HSE12s gives chalcopyrite zinc tin arsenide in I-42d, #122 (ε_biax = +1% in the (001) plane, all other strains zero) a calculated min. direct gap of 0.707 eV, a total energy per atom referenced to zero strain of 1.926 meV per atom and a mean in-plane stress (negative in compression) of 1.345 GPa. When unstrained ZnSnAs2 (I-42d) is measured, the band gap is 0.67 eV.
M06-2X predicts that wurtzite zinc sulphide (ε_biax = +2% in the (10-10) plane, all other strains zero) has a calculated min. direct gap of 5.849 eV. Measurements on unstrained ZnS (2H, P63mc) find a band gap of 3.91 eV (2 K, gap at Gamma).
HLE16 gives S2 Se1 Zn3 in R3m, #160 a calculated min. direct gap of 2.978 eV.
LDA predicts that ordered Mg0.5Zn0.5S in I4_1/amd, #141 has a calculated min. direct gap of 1.274 eV.
HSE06 gives ordered AlP0.75Sb0.25 in Amm2, #38 a calculated min. direct gap of 1.130 eV.
HISS gives Ba2 Pb1 S3 in P-3m1, #164 a calculated min. direct gap of 3.082 eV.
RS-DDH gives TlNbOBr4 in C2 (at 2 GPa) a calculated min. direct gap of 2.166 eV.
QSGW predicts that α-tin monosulfide in Pnma, #62 ((001) biaxial strain, ε = -1.5%) has a calculated min. direct gap of 1.728 eV. When unstrained SnS (orthorhombic, Pnma) is measured, the smallest direct gap is 1.3 eV (bulk).
PBEsol predicts that As3 Cd2 Cs1 Mg2 in Pmmm, #47 has a calculated min. direct gap of 0.590 eV.
PBEsol+U gives CaTiO3 (calcium titanate) in R-3, #148 (lattice fixed to that of CaZrO3) a calculated min. direct gap of 3.572 eV. In the lab, unstrained CaTiO3 (orthorhombic perovskite, Pnma) shows a smallest direct gap of 3.5 eV (Gamma-Gamma, approximate).
r2SCAN gives Mg2 P2 Zn1 in P3m1, #156 a calculated min. direct gap of 1.907 eV.
PBEsol gives Cs2 Pb2 Se4 Sr1 in C2/m, #12 ((001) biaxial strain, ε = -0.5%) a calculated min. direct gap of 1.103 eV.
LMBJ predicts that scheelite hafnium germanate ((001) biaxial strain, ε = -1.2%) has a calculated min. direct gap of 6.674 eV.
HSE06 gives BaSrAl4S4Se4 in C222 a calculated min. direct gap of 4.423 eV.
PBE0+SOC predicts that zircon-type scandium vanadate in I4_1/amd, #141 (pressure: 6 GPa) has a calculated min. direct gap of 4.973 eV. In experiments on ScVO4 (I41/amd) at ambient pressure, the optical gap is 3.49 eV (77 K, lowest band of the luminescence excitation spectrum).
SCAN0 predicts that Mg2ZnS3 in Cc has a calculated min. direct gap of 5.106 eV.
TPSSh predicts that zinc-blende SiGe in F-43m (+2.4% biaxial strain in the (110) plane, other dimensions held) has a calculated min. direct gap of 2.016 eV, a total energy per atom referenced to zero strain of 5.500 meV per atom and a mean in-plane stress (negative in compression) of 4.781 GPa.
HSE06 predicts that ordered Sc0.5In0.5N in P4/nmm, #129 has a calculated min. direct gap of 1.702 eV and a harmonic average of the effective mass of holes over crystal directions of 0.477 mₑ.
PBEsol predicts that Pb4 S1 Sn1 Te4 in R-3m, #166 ((10-10) biaxial strain, ε = +2%) (remark: doubtful: the gap is so narrow that the bands may be crossed or inverted) has a calculated min. direct gap of 0.364 eV.
evGW0@r2SCAN predicts that ordered MgGe0.5Si0.5N2 in I-4, #82 has a calculated min. direct gap of 5.066 eV.
PBEsol gives Al1 As2 Ga2 P1 in I-4m2, #119 ((001) biaxial strain, ε = +0.8%) a calculated min. direct gap of 1.169 eV.
rVV10 gives AlO in Imm2 (on the lattice of GaO) a calculated min. direct gap of 2.202 eV.
r2SCAN+D4 predicts that delafossite AgAlO2 in R-3m (+2.4% biaxial strain in the (10-10) plane, other dimensions held) has a calculated min. direct gap of 2.970 eV.
DD-RSH-CAM gives As1 Rh1 Se1 in P2_13, #198 a calculated min. direct gap of 1.836 eV.
r2SCAN+D3(BJ) predicts that Hf1 Mg2 O4 in C2/m, #12 ((100) biaxial strain, ε = -2.25%) has a calculated min. direct gap of 4.574 eV.
DD-RSH-CAM predicts that BaMgAsH in P4/nmm has a calculated min. direct gap of 2.389 eV.
r2SCAN-L gives Ca1 I6 Rh1 Tl1 in P312, #149 a calculated min. direct gap of 1.347 eV.
evGW0@r2SCAN predicts that In2Si2O7 in C2/m (-1.6% uniaxial strain along [010]) has a calculated min. direct gap of 5.726 eV.
r2SCAN predicts that Ag3 Au1 Ca4 P4 in Imm2, #44 (remark: doubtful: the gap is so narrow that the bands may be crossed or inverted) has a calculated min. direct gap of 0.101 eV.
HSE06 gives InGa2Sb3 in C2221 a calculated min. direct gap of 0.500 eV.
LDA predicts that LiBS2 (lithium metathioborate) in I-42d, #122 has a calculated min. direct gap of 2.258 eV.
r2SCAN gives ordered RbCl0.5Br0.5 in P4/mmm, #123 (lattice fixed to that of Cs2ClBr) a calculated min. direct gap of 4.737 eV.